(01-14) Pt₂Ag surface (P-3m1, #164) by r2SCAN+rVV10 -> work function Φ 5.43 eV
BaFeN₃ (Cmcm, #63) by r2SCAN -> site magnetic moment (max.) 2.45 Bohr magnetons, saturation magnetization 0.00 T, magnetic energy difference ΔE = E_other − EFM (lowest-energy other order) -416 meV per magnetic atom
Sc3ZnO (Pm-3m) by r2SCAN -> lowest principal value of ρe-ph at 300 K from r2SCAN with any correction for spin-orbit interaction 23.69 μΩ·cm
TaCu₃ (P4/mmm, #123) by PBEsol -> net magnetization 0.00 Bohr magnetons per atom
(1 1 0) Re₂IrAl₂ surface (I4/mmm, #139) by r2SCAN -> work function Φ 4.89 eV
Dy₃ZrNi₄B₁₆ (I-4m2, #119) by r2SCAN -> E_form -0.61 eV per atom
WRuB₆ (Imm2, #44) by r2SCAN -> E_form -0.26 eV per atom
(NH₄)₄NbW₃O₁₂ (I-4m2, #119) by r2SCAN -> E_form -1.25 eV per atom
Ti₄Pd₅Sb₅ (I-4, #82) by r2SCAN -> shear modulus μ 38 GPa, tensile modulus 104 GPa
pyrite-type RuTe₂ by HSE06 -> highest Γ-point phonon frequency without LO–TO splitting (HSE06) 246 1/cm, integrated molar absorption coefficient of the strongest IR line at the HSE06 level 774 km/mol per formula unit, volume-normalized sum of all IR mode intensities calculated with HSE06 14.15 km/mol per Å³, strongest IR line intensity normalized to the sum of all IR intensities, calculated with HSE06 84 %, position of the strongest IR peak (HSE06) 246 1/cm [lab value: highest zone-centre phonon = 247 cm⁻¹ (single crystal, 80 K, far-infrared reflectance peak)]
Pd₂Se₃ (Pmmn, #59) by HSE06 -> calculated energy gap 0.89 eV
Ba₅Hf₄S₁₃ (I4/mmm, #139) by HSEsol -> net magnetization 0.00 Bohr magnetons per atom
ZnAlAsSe (P3m1, #156), temperature: 300, grain: 20 by Boltzmann equation in the hybrid HSE06 -> orientationally averaged κph at T = 300 K from the BTE with HSE06 force constants 18.45 W/mK, lattice contribution to the thermal conductivity at 300 K, minimized over direction (Boltzmann equation, HSE06 hybrid functional) 16.93 W/mK, max-to-min anisotropy ratio of the phonon thermal conductivity at 300 K from HSE06 BTE calculations 1.13, mean relative phonon linewidth at 300 K (BTE, HSE06) 0.71 %, relative coherence contribution to the lattice thermal conductivity at 300 K (BTE, HSE06) 0.22 %, average lattice thermal conductivity at 300 K for a grain size of 20 nm (HSE06) 4.22 W/mK
(0 1 0) NaCuSi surface (Pnma, #62) by r2SCAN -> specific surface energy 0.67 J/m2
Ra₂Pt₂Ag (Immm, #71) by r2SCAN with the coupling to phonons -> electronic specific heat coefficient γ calculated with r2SCAN 4.72 mJ/(mol K²)
sphalerite (ZnS) by r2SCAN -> mass density 4.13 g/cm3, E_compound − E_competing phases -599 meV/atom, cohesive energy (E_coh) 3.19 eV per atom [lab value: density = 4.09 g/cm³ (α, cubic, 293 K), cohesive energy = 609 kJ/mol (zinc blende)]
MgSnO₂F₂ (Pmma, #51) by HSE06 -> calculated direct gap Eg^dir 3.97 eV
MgSn₂O₅ (Cmc2₁, #36), wavelength: 266, thickness: 1000, diameter: 30, bias: 2, gap: HSE06, bands: semilocal by a photodiode's simulation (drift-diffusion, with HSE06's gap and AMSET on r2SCAN's bands) -> photodiode cut-off frequency 20.75 GHz, QE (λ = 266 nm) 100 %, bandwidth × quantum efficiency 20.74 GHz, saturation photocurrent per unit area 2571.4 A/cm²
BiS₂ (C2/m, #12) by strained cells' stresses (r2SCAN+rVV10) -> longitudinal modulus M passed to AMSET 65 GPa
Cd₂Se₃S (P2₁, #4), temperature: 600, bands: hse06, carriers: holes, doping: 19 by strained cells' stresses (r2SCAN+rVV10) -> longitudinal modulus M passed to AMSET 94 GPa
FeGaBP3O12 (P63) by r2SCAN+U -> mass density 3.43 g/cm3, E_compound − E_competing phases 9 meV/atom
Na₄Cu₂MnTiO₈ (P-1, #2) by r2SCAN+U -> E_form -1.91 eV per atom
TlScSe₂ (R-3m, #166), temperature: 300, bands: hse06, carriers: electrons, doping: 19 by AMSET without the carriers' screening of phonons (r2SCAN's bands fitted to HSE06's, with spin-orbit coupling) -> Seebeck coefficient calculated with AMSET at 300 K and an electron concentration of 10¹⁹ cm⁻³ -371 uV/K, n-type PF_max at 300 K calculated with AMSET 10.1 μW/(cm K²), n-type PF_max at 300 K (AMSET, best axis) 11.2 μW/(cm K²), ratio of the maximum n-type power factor along the best axis to the worst-axis power factor at the same carrier concentration (AMSET, 300 K) 1.6, ZT at optimal n-type doping (T = 300 K, assumed κL) 0.22
K3NaSn4O6 (R3) by r2SCAN+rVV10 -> shear modulus μ 21 GPa, tensile modulus 51 GPa
MnNi₂Pt (P4/mmm, #123) by r2SCAN -> compression modulus 195 GPa
MgGeN₂ (P4₁2₁2, #92) by r2SCAN -> compression modulus 155 GPa
NaAlSi₃As₂ (R3m, #160) by HSE06 -> calculated direct gap Eg^dir 0.77 eV
NaFe₂AuO₄ (P-3m1, #164), temperature: 300, grain: 50 by Boltzmann equation in PET-OMat, on a structure that the potential relaxed and DFT didn't -> isotropic average of the lattice thermal conductivity κl at 300 K from MLP-based BTE calculations 9.57 W/mK, κph at 300 K along the most thermally conductive direction, from the BTE using a machine learning potential (MLP) 12.23 W/mK, lowest directional lattice thermal conductivity at 300 K from the Boltzmann transport equation with a machine-learning interatomic potential 4.26 W/mK, ratio of maximum to minimum directional lattice thermal conductivity at 300 K from the Boltzmann transport equation with a machine learning interatomic potential 2.87, direction-averaged LTC in the isotopically pure limit at 300 K (MLP-based phonon BTE) 9.59 W/mK, mean relative phonon linewidth at 300 K (BTE, machine-learning potential) 1.96 %
Sn₂SeS (Pmc2₁, #26) by r2SCAN+rVV10 -> compression modulus 32 GPa
Li₂Zn₃O₄ (I-43m, #217) by r2SCAN -> mode-averaged longitudinal polar-optical phonon energy 63 meV, ε∞ (polaron model input) 3.75, static dielectric constant used in the polaron calculation 9.6
CrNbO4 (P-421m) by r2SCAN+U -> volume per atom 10.9 A^3/atom
Ta₃MoC₄ (Pm-3m, #221) by r2SCAN -> E_form -0.47 eV per atom